Computed values

Calculations on WHf3S8 (P-6m2) with r2SCAN+rVV10 yield an average volume per atom of 21.1 Å³/atom.

Calculations on ScAgO2 (P63/mmc) (P = 16 GPa) with PBEsol yield a calculated bandgap energy of 2.26 eV. As measured, ScAgO2 (R-3m) at ambient pressure has an optical gap of 3.8 eV (powder, diffuse reflectance).